{"formula": "Ba3HfSn2O9", "sg": "P-3m1", "xc": "r2SCAN", "average volume per atom [Å^3/atom]": 14.2}
{"formula": "WSiO4", "sg": "I41md", "xc": "MACE-MPA-0 (machine-learned potential)", "average volume per atom [Å^3/atom]": 10.2}
{"formula": "MgCdAl4O8", "sg": "F-43m", "xc": "PBEsol", "average volume per atom [Å^3/atom]": 10.1}
{"formula": "Bi4 Ge1 Mg2 Si1", "sg": "I-4", "xc": "B1WC", "average volume per atom [Å^3/atom]": 32.8}
{"formula": "Au1 Ni2 Zn3", "sg": "P4/mmm", "xc": "OFR2", "average volume per atom [Å^3/atom]": 12.8}
{"formula": "Sn2GeSi2", "sg": "R-3m", "xc": "r²SCAN+SOC", "average volume per atom [Å^3/atom]": 26.2}
{"formula": "As1 Ga1 In3 N1 P2", "sg": "Pm", "xc": "HSE03", "average volume per atom [Å^3/atom]": 22.0}
{"formula": "wolframite-type NiWO4", "case": "biaxial ε∥ = +1%, (001) plane", "xc": "r2SCAN", "remark": "not the ground state", "average volume per atom [Å^3/atom]": 10.7, "experiment": "unstrained NiWO4 (P2/c): volume = 10.65 Å³/atom (diffraction)"}
{"formula": "Ba1 Be1 Ge1 O4", "sg": "Cm", "xc": "PBEsol", "average volume per atom [Å^3/atom]": 14.3}
{"formula": "Cu2GaBS4", "sg": "I-42m", "xc": "MACE-MPA-0 (machine-learned potential)", "average volume per atom [Å^3/atom]": 16.6}
{"formula": "Mo1 Ta1 Ti1 W1", "sg": "P4mm", "xc": "PBEsol", "average volume per atom [Å^3/atom]": 16.0}
{"formula": "Sn3Si3Ge2", "sg": "Cm", "xc": "PET-MAD-S 1.6 (machine-learned potential)", "average volume per atom [Å^3/atom]": 26.2}
{"formula": "InZn2", "sg": "I4/mmm", "xc": "PET-OMat-S (machine-learned potential)", "average volume per atom [Å^3/atom]": 19.4}
{"formula": "ordered Cd0.5Hg0.5Te", "sg": "Pmn2_1", "xc": "r²SCANh", "average volume per atom [Å^3/atom]": 36.9}
{"formula": "As1 Na4 P1 Zn1", "sg": "R3m", "xc": "PBEsol", "average volume per atom [Å^3/atom]": 25.6}
{"formula": "As1 Bi1 Cd2 Sb2 Sn2", "sg": "C2", "xc": "r2SCAN", "average volume per atom [Å^3/atom]": 33.9}
{"formula": "chalcopyrite-type ZnSnP2", "xc": "PET-OMAD-S (machine-learned potential)", "average volume per atom [Å^3/atom]": 22.3}
{"formula": "Ga1 P1 Pt5", "sg": "P4/mmm", "xc": "r2SCAN", "average volume per atom [Å^3/atom]": 15.1}
{"formula": "Ga1 In1 S1 Se2", "sg": "Cc", "case": "biaxial ε∥ = -1%, (010) plane", "xc": "r2SCAN", "average volume per atom [Å^3/atom]": 26.1}
{"formula": "rock salt InP", "sg": "Fm-3m", "xc": "LDA", "average volume per atom [Å^3/atom]": 19.9, "experiment": "InP (F-43m): volume = 25.27 Å³/atom (diffraction)"}
{"formula": "Ca1 In2 Mg1", "sg": "Fm-3m", "xc": "PBEsol", "average volume per atom [Å^3/atom]": 24.6}
{"formula": "WSTe", "sg": "P-3m1", "case": "+1.6% biaxial strain in the (0001) plane", "xc": "PET-MAD-S 1.6+D3(BJ) (machine-learned potential)", "average volume per atom [Å^3/atom]": 22.0}
{"formula": "Cr1 Mn1 Ta2", "sg": "P4/mmm", "xc": "PBEsol", "average volume per atom [Å^3/atom]": 14.1}
{"formula": "Ag1 Cu3 Ge2 S4 Te2", "sg": "P1", "xc": "r²SCAN+D3(BJ)", "average volume per atom [Å^3/atom]": 21.5}